compound  space group  case  functional  result  experimental value
SnS  Pnma  -  DFT-PBEsol  a-axis length 11.14 Å; cell length b 3.988 Å; c lattice constant 4.229 Å; crystal density 5.332 g/cc; mean nearest-neighbour (NN) spacing 2.625 Å; shortest nearest-neighbor distance 2.625 Å  a = 3.98, b = 4.33, c = 11.18 Å (orthorhombic layered, on the paper's own axes), density = 5.2 g/cm³ (orthorhombic)
W2Mo2Ge3Si5  Amm2  Sn substituting for W (next to 3 Ge and 7 Si), 25% Sn  DFT (r2SCAN)  a-axis length 9.362 Å; cell length b 4.659 Å; c lattice constant 8.065 Å; average distance from the dopant site to its 10 nearest neighbors 2.780 Å; ΔV/V (per-atom volumes) 4.471 %  -
IrCoPd2As2  Pmn21  Ni substituting for Pd (13-fold site), 12.5% Ni  DFT-PBE  a-axis length 3.768 Å; cell length b 6.596 Å; c lattice constant 7.087 Å; average distance from the dopant site to its 13 nearest neighbors 2.845 Å; ΔV/V (per-atom volumes) -1.157 %  -
Zn3Si2GeN6  P31m  In substituting for Si, 1 in 6  DFT (r2SCAN)  a-axis length 5.401 Å; c lattice constant 5.277 Å; average distance from the dopant site to its 4 nearest neighbors 2.143 Å; ΔV/V (per-atom volumes) 2.695 %  -
Y3ScO6  R3, no. 146  La incorporated on the Y sublattice (site 3 of 3), 1-in-9 replacement  DFT-PBE  a-axis length 5.726 Å; c lattice constant 14.96 Å; average distance from the dopant site to its 6 nearest neighbors 2.451 Å; ΔV/V (per-atom volumes) 1.222 %  -
antimony  C2/m, no. 12  substitutional Ge atom, 6.25% Ge doping, +0.75% biaxial strain in the (11-20) plane  DFT-PBEsol  a-axis length 7.527 Å; cell length b 4.230 Å; c lattice constant 4.474 Å; average distance from the dopant site to its 6 nearest neighbors 3.017 Å; ΔV/V (per-atom volumes) -1.945 %  -
Sr3ZrTi2O9  Cmmm, no. 65  -  DFT (r2SCAN)  a-axis length 5.636 Å; cell length b 16.91 Å; c lattice constant 4.016 Å; crystal density 5.151 g/cc; mean nearest-neighbour (NN) spacing 2.113 Å; average bond length from Ti to its 6 closest atoms 1.971 Å  -
Li2Ca2PAs  Pmm2  -  DFT-PBE  a-axis length 4.060 Å; cell length b 4.232 Å; c lattice constant 7.329 Å; crystal density 2.636 g/cc; mean nearest-neighbour (NN) spacing 2.664 Å; average bond length from P to its 3 closest atoms 2.417 Å  -